DFT results

| crystal | symmetry | case | functional | remark | result | experiment |
|---|---|---|---|---|---|---|
| TaW2Mo3 | Pm | -1.5% uniaxial strain along [100] | EAM (force field) | - | V/N 16 A^3/atom | - |
| Mg2SnGeO6 | R3 | - | LDA | doubtful: it includes the strain energy of another functional's geometry | formation energy per atom -2.4 eV/atom | - |
| NiFe | R-3m | - | r²SCAN | - | net magnetization 1.7 μB per atom | Fe0.5Ni0.5 (alloy, Fm-3m): saturation moment per atom 1.65 μB (magnetisation) |
| zinc-blende ZnSe | F-43m | - | PBEsol | without LO-TO splitting | maximum zone-center phonon frequency (no LO-TO splitting) 209 1/cm | highest zone-centre phonon 205 cm⁻¹ (zinc blende, powder, 300 K, Raman scattering) |
| rock-salt NbC | Fm-3m | - | optB88-vdW | - | elastic stiffness coefficient c44 161.9 GPa; VRH Poisson's ratio 0.230; polycrystalline longitudinal sound velocity 8.574 km s⁻¹; transverse wave speed cT in a polycrystalline solid 5.079 km s⁻¹; Debye temperature from elastic wave velocities 743.1 K | C44 150 GPa (rock salt, single crystal), Poisson's ratio 0.22 (298 K), Debye temperature 740 K (NaCl type, from elastic constants) |
| Al4O3 | P21/m | - | r2SCAN+rVV10 | doubtful: it includes the strain energy of another functional's geometry | formation energy per atom -2.1 eV/atom | - |
| PbCuPF | P4/mmm | - | PET-MAD-S 1.6 (machine-learned potential) | - | K0 64 GPa | - |
| FeCoB2 | P21/m | -1.5% uniaxial strain along [010] | PBE | - | cell length a 3.976 Å; unit cell dimension b 2.964 Å; unit-cell parameter c 5.311 Å; ρ 7.240 g/cm3; mean distance to the closest neighbouring atom 1.954 Å; minimum first-shell coordination distance d_min of B 1.794 Å | - |
| LuCoAl | Amm2 | - | PBE | - | formation energy per atom -0.4 eV/atom | - |
| ScAg2In | Fm-3m | - | PET-OMat-S (machine-learned potential) | - | V/N 20 A^3/atom | volume 18.97 Å³/atom (diffraction) |
| cuprite (Cu2O) | - | -1.2% biaxial strain in the (111) plane | revPBE+D3 | - | V/N 13 A^3/atom | unstrained Cu2O (Pn-3m): volume 12.97 Å³/atom (diffraction) |
| Pt4Mn3Al | Im-3m | - | PBE | not the ground state | net magnetization 1.6 μB per atom | - |
| LiCu3O2 | R-3m | - | LDA (VWN) | - | calculated lowest direct bandgap 1.296 eV | - |
| Ga2InP2Sb | P3m1 | - | PET-OMAD-S (machine-learned potential) | - | lowest optical phonon frequency at Γ (imaginary shown as negative) 40.27 1/cm | - |
| NbAl2 | I4/mmm | at 6 GPa | r²SCAN | - | average DOS within approximately ±0.2 eV of the Fermi level 0.578 states/eV per atom; mean Fermi velocity ⟨vF⟩ 5.464 10⁵ m/s | - |
| TaSi2CGe2 | Cm | - | PET-OMAD-S (machine-learned potential) | - | K0 114 GPa | - |
| In4Ga3P6As | R3m | - | LAK | - | hole effective mass (harmonic mean over directions) 0.306 m_e | - |
| Zr6MnTe2 | P-62m | - | LDA | - | average DOS within approximately ±0.2 eV of the Fermi level 1.010 states/eV per atom; spin polarization around the Fermi energy -6.55 % | - |
| Fe4Co3Pt | Cmmm | +2% uniaxial strain along [010] | LAK | - | average DOS within approximately ±0.2 eV of the Fermi level 0.597 states/eV per atom; spin polarization around the Fermi energy -58.00 %; maximum local spin moment 3.187 μB | - |
| VTaGe4 | Pmc21 | -1% uniaxial strain along [001] | r²SCAN | - | average DOS within approximately ±0.4 eV of the Fermi level 0.539 states/eV per atom; E_strain 1.120 meV/atom; uniaxial stress (+ tensile, − compressive) -2.089 GPa | - |
| C54 TiSi2 | Fddd | +2.4% uniaxial strain along [100], other dimensions held | PBE | - | calculated VBM–CBM gap 0.0 eV | unstrained TiSi2 (face-centred orthorhombic, Fddd): band gap 0 eV (a metal, no gap) |
| Cd5MgS5Se | P31m | - | PET-OMat-S (machine-learned potential) | - | V/N 26 A^3/atom | - |
| Ca2AlTaO6 | I4/m | -1% uniaxial strain along [100] | HSE06@PBE | - | calculated lowest direct bandgap 6.007 eV | - |
| LaCuMo2O6 | P4/mmm | - | PBE | - | ρ 6.558 g/cm3; mean distance to the closest neighbouring atom 2.126 Å; cell length a 3.966 Å; unit-cell parameter c 7.894 Å; average Mo-site bond length (6 nearest neighbors) 1.985 Å | - |
| ordered Nb0.5Ta0.5N | P-6m2 | P-6m2 order with 25% unlike pairs | LAK | - | V/N 11 A^3/atom | - |
| Ti3Co3Ge2Si | P-6 | - | PBEsol | doubtful: it includes the strain energy of another functional's geometry | formation energy per atom -0.7 eV/atom | - |
| ordered HgS0.5Se0.5 | P-4m2 | - | SevenNet-0 (machine-learned potential) | - | elastic stiffness coefficient c44 10.77 GPa; VRH Poisson's ratio 0.400; polycrystalline longitudinal sound velocity 2.789 km s⁻¹; transverse wave speed cT in a polycrystalline solid 1.139 km s⁻¹; Debye temperature from elastic wave velocities 125.1 K | - |
| SrPbRu2O6 | Pmn21 | - | SevenNet-l3i5 (machine-learned potential) | - | GH 51.88 GPa; Hill-averaged Young's modulus 140.9 GPa; VRH Poisson's ratio 0.358; polycrystalline longitudinal sound velocity 5.490 km s⁻¹; transverse wave speed cT in a polycrystalline solid 2.583 km s⁻¹; Debye temperature from elastic wave velocities 371.4 K | - |
| ZrPbS | P4/nmm | -4.5% biaxial strain in the (001) plane, other dimensions held | PBE | doubtful: it includes the strain energy of another functional's geometry | E_strain 127.0 meV/atom | - |
| hcp Sm | - | - | PBEsol+SOC | - | net magnetization 6.5 μB per atom | - |
| Cs2ScInI6 | Fm-3m | - | PBE | - | formation energy per atom -1.4 eV/atom | - |
| MgZrRuZn | F-43m | - | SevenNet-l3i5 (machine-learned potential) | - | lowest optical phonon frequency at Γ (imaginary shown as negative) 89.63 1/cm | - |